orthorhombic InAgTeS [I212121]
functional: r2SCAN and r2SCAN+rVV10
remark: has imaginary modes
high-frequency relative permittivity: 8.16
refr. index: 2.86
birefringence magnitude: 0.017
below-gap reflectance: 0.232
optical polarizability: 19.1 Å³ per formula unit
frequency of the highest polar LO mode: 313 1/cm

monoclinic AgBaAsS3 [C2/m]
functional: r2SCAN and r2SCAN+rVV10
remark: has imaginary modes
high-frequency relative permittivity: 6.44
refr. index: 2.54
birefringence magnitude: 0.191
below-gap reflectance: 0.189
optical polarizability: 23.0 Å³ per formula unit
frequency of the highest polar LO mode: 426 1/cm

orthorhombic MgCa3O4 [Cmmm]
functional: HSE06
high-frequency relative permittivity: 3.33
refr. index: 1.83
birefringence magnitude: 0.002
below-gap reflectance: 0.085
optical polarizability: 10.6 Å³ per formula unit

trigonal Nb2NiSr3O9 [P-3m1]
functional: r2SCAN+U and HSE06
high-frequency relative permittivity: 4.37
refr. index: 2.09
birefringence magnitude: 0.022
below-gap reflectance: 0.124
optical polarizability: 24.2 Å³ per formula unit
frequency of the highest polar LO mode: 851 1/cm

triclinic TiZnSb2O6 [P1]
functional: HSE06
high-frequency relative permittivity: 4.69
refr. index: 2.17
birefringence magnitude: 0.139
below-gap reflectance: 0.135
optical polarizability: 17.9 Å³ per formula unit

rhombohedral WMnF6 [R-3]
functional: HSE06
high-frequency relative permittivity: 2.34
refr. index: 1.53
birefringence magnitude: 0.025
below-gap reflectance: 0.044
optical polarizability: 8.47 Å³ per formula unit

triclinic C10H10O6 [P-1]
functional: r2SCAN and r2SCAN+rVV10
high-frequency relative permittivity: 2.74
vibrational part of the static dielectric constant: 0.67
refr. index: 1.66
birefringence magnitude: 0.343
below-gap reflectance: 0.061
optical polarizability: 19.6 Å³ per formula unit

ScSbS3 [P21/m]
functional: HSE06
high-frequency relative permittivity: 7.56
refr. index: 2.75
birefringence magnitude: 0.654
below-gap reflectance: 0.218
optical polarizability: 19.0 Å³ per formula unit

tetragonal HgMgSe2 [I-42d]
functional: r2SCAN and r2SCAN+rVV10
high-frequency relative permittivity: 6.49
vibrational part of the static dielectric constant: 6.23
refr. index: 2.55
birefringence magnitude: 0.018
below-gap reflectance: 0.190
optical polarizability: 16.9 Å³ per formula unit

ScIn2AlO6 [R3]
functional: HSE06
high-frequency relative permittivity: 3.92
refr. index: 1.98
birefringence magnitude: 0.059
below-gap reflectance: 0.108
optical polarizability: 13.2 Å³ per formula unit

La3AgSiSe7 [P63]
functional: r²SCAN
high-frequency relative permittivity: 7.49
vibrational part of the static dielectric constant: 8.22
refr. index: 2.74
birefringence magnitude: 0.028
below-gap reflectance: 0.216
optical polarizability: 51.3 Å³ per formula unit

Ca3SiO4Cl2 [P21/c]
functional: HSE06
high-frequency relative permittivity: 2.77
refr. index: 1.66
birefringence magnitude: 0.027
below-gap reflectance: 0.062
optical polarizability: 15.2 Å³ per formula unit

hexagonal MoSe2 [P-6m2]
functional: r2SCAN and r2SCAN+rVV10
high-frequency relative permittivity: 12.3
vibrational part of the static dielectric constant: 0.29
refr. index: 3.50
birefringence magnitude: 1.530
below-gap reflectance: 0.309
optical polarizability: 12.0 Å³ per formula unit
expt.: MoSe2 (2H, P63/mmc): electronic permittivity = 17.1 (in the basal plane, infrared reflectivity); MoSe2 (P63/mmc): refractive index = 4.22; MoSe2 (layered, uniaxial, P63/mmc): size of the birefringence = 1.44 (at 1550 nm, optically negative, spectroscopic ellipsometry)

orthorhombic CrAlS3 [Cmc21]
functional: r2SCAN+rVV10 and PBEsol+U
high-frequency relative permittivity: 7.72
vibrational part of the static dielectric constant: 2.26
refr. index: 2.78
birefringence magnitude: 0.414
below-gap reflectance: 0.222
optical polarizability: 15.9 Å³ per formula unit

SrLa2Cu2O6 [I4/mmm]
functional: r2SCAN and HSE06
high-frequency relative permittivity: 4.80
vibrational part of the static dielectric constant: 34.5
refr. index: 2.19
birefringence magnitude: 0.132
below-gap reflectance: 0.139
optical polarizability: 19.6 Å³ per formula unit

Ca2MgIrO6 [P21/c]
functional: r2SCAN and HSE06
high-frequency relative permittivity: 5.26
vibrational part of the static dielectric constant: 11.5
refr. index: 2.29
birefringence magnitude: 0.063
below-gap reflectance: 0.154
optical polarizability: 16.1 Å³ per formula unit

tetragonal AuAg5F8 [I-4]
functional: r²SCAN
high-frequency relative permittivity: 5.00
vibrational part of the static dielectric constant: 5.04
refr. index: 2.24
birefringence magnitude: 0.348
below-gap reflectance: 0.146
optical polarizability: 26.8 Å³ per formula unit

KNaSnF6 [Pna21]
functional: r²SCAN
high-frequency relative permittivity: 1.90
vibrational part of the static dielectric constant: 2.88
refr. index: 1.38
birefringence magnitude: 0.007
below-gap reflectance: 0.025
optical polarizability: 7.88 Å³ per formula unit

trigonal InYTeO6 [P-31c]
functional: HSE06
high-frequency relative permittivity: 3.54
refr. index: 1.88
birefringence magnitude: 0.103
below-gap reflectance: 0.094
optical polarizability: 13.0 Å³ per formula unit

monoclinic NiP2O7 [P21]
functional: HSE06
high-frequency relative permittivity: 5.08
refr. index: 2.25
birefringence magnitude: 0.432
below-gap reflectance: 0.148
optical polarizability: 15.6 Å³ per formula unit

K4Zr5O12 [P-3m1]
functional: HSE06
high-frequency relative permittivity: 3.63
refr. index: 1.90
birefringence magnitude: 0.028
below-gap reflectance: 0.097
optical polarizability: 34.3 Å³ per formula unit

BaCaCdSb2 [Cmc21]
functional: r2SCAN and r2SCAN+rVV10
high-frequency relative permittivity: 10.6
vibrational part of the static dielectric constant: 7.18
refr. index: 3.25
birefringence magnitude: 0.090
below-gap reflectance: 0.280
optical polarizability: 29.8 Å³ per formula unit

monoclinic WBa3O6 [P21/c]
functional: r²SCAN
high-frequency relative permittivity: 4.18
vibrational part of the static dielectric constant: 23.1
refr. index: 2.04
birefringence magnitude: 0.022
below-gap reflectance: 0.118
optical polarizability: 20.8 Å³ per formula unit

CuFeO(PO4) [Pnma]
functional: HSE06
high-frequency relative permittivity: 3.93
refr. index: 1.98
birefringence magnitude: 0.098
below-gap reflectance: 0.108
optical polarizability: 10.2 Å³ per formula unit

Ag3PdSc3O8 [C2/m]
functional: HSE06
high-frequency relative permittivity: 4.80
refr. index: 2.19
birefringence magnitude: 0.178
below-gap reflectance: 0.139
optical polarizability: 28.5 Å³ per formula unit

orthorhombic PdAg2O2 [Immm]
functional: r²SCAN
high-frequency relative permittivity: 9.84
vibrational part of the static dielectric constant: 12.8
refr. index: 3.14
birefringence magnitude: 0.254
below-gap reflectance: 0.267
optical polarizability: 12.1 Å³ per formula unit

Zn3ScAlO6 [R3m]
functional: r²SCAN
high-frequency relative permittivity: 3.82
vibrational part of the static dielectric constant: 7.44
refr. index: 1.95
birefringence magnitude: 0.038
below-gap reflectance: 0.104
optical polarizability: 14.2 Å³ per formula unit

Ca2Cu3O5 [Cmmm]
functional: r2SCAN and HSE06
high-frequency relative permittivity: 4.81
vibrational part of the static dielectric constant: 7.28
refr. index: 2.19
birefringence magnitude: 0.519
below-gap reflectance: 0.140
optical polarizability: 15.7 Å³ per formula unit

tetragonal VNi2AgS4 [P-42m]
functional: HSE06
high-frequency relative permittivity: 10.3
refr. index: 3.21
birefringence magnitude: 1.241
below-gap reflectance: 0.275
optical polarizability: 29.9 Å³ per formula unit

orthorhombic AgTlTeO3 [Iba2]
functional: r2SCAN and r2SCAN+rVV10
high-frequency relative permittivity: 5.41
vibrational part of the static dielectric constant: 9.62
refr. index: 2.33
birefringence magnitude: 0.046
below-gap reflectance: 0.159
optical polarizability: 14.8 Å³ per formula unit

monoclinic CuH2Se2O6 [P21/c]
functional: r2SCAN and HSE06
high-frequency relative permittivity: 3.07
vibrational part of the static dielectric constant: 2.54
refr. index: 1.75
birefringence magnitude: 0.164
below-gap reflectance: 0.075
optical polarizability: 13.5 Å³ per formula unit

K2PdH4 [I4/mmm]
functional: HSE06
high-frequency relative permittivity: 2.66
refr. index: 1.63
birefringence magnitude: 0.066
below-gap reflectance: 0.057
optical polarizability: 11.0 Å³ per formula unit